First-principles data

compound	symmetry	system	experiment	functional	remark	cell volume per atom [Å³ per atom]
Ca3SnF2	Cmcm	at 1.5 GPa	-	DFT-r2SCAN	-	22
Pb6Se5S	#189	-	-	MACE-MPA-0 (machine-learned potential)	-	30
TiCo6Ge6	#191	under uniaxial strain of -3% in the [11-20] direction	-	DFT-r2SCAN	-	12
PdNiIn2	#156	-	-	DFT-PBEsol	-	18
Ga2Al2NAs3	#8	-	-	GFN1-xTB (tight binding)	-	20
Ba4Mg4AsP3O2	#38	(010) biaxial strain, ε = -3%	-	SevenNet-0+D3(BJ) (machine-learned potential)	-	22
Pt3Mn4	#146	15 GPa	-	DFT-r2SCAN	not the ground state; doubtful	14
BaSrSbI	#160	-	-	SevenNet-0 (machine-learned potential)	-	43
Cd3HgTe4	#38	-	-	Stillinger-Weber (force field)	-	34
C7H4Cl2O	#4	(001) biaxial strain, ε = -3%	unstrained C7H4Cl2O (P21): volume = 12.56 Å³/atom (120 K, diffraction)	rVV10	-	12
NaBe4As3	R-3m	-	-	SevenNet-l3i5 (machine-learned potential)	-	16
LiAlO2	I-42d	I-4 order	LiAlO2 (P41212): volume = 10.52 Å³/atom (diffraction)	DFT-r2SCAN	-	10
Na3VTe4	#217	-	-	PET-OMAD-S (machine-learned potential)	-	29
In5N2As2Sb	#160	under uniaxial strain of -1% in the [0001] direction	-	DFT-r2SCAN	-	24
MnP-type palladium monosilicide	-	under uniaxial strain of +2.25% in the [010] direction	unstrained PdSi (Pnma): volume = 14.51 Å³/atom (diffraction)	PET-OMat-S (machine-learned potential)	-	15
MoAsP	#29	-	-	PET-MAD-S 1.6 (machine-learned potential)	-	16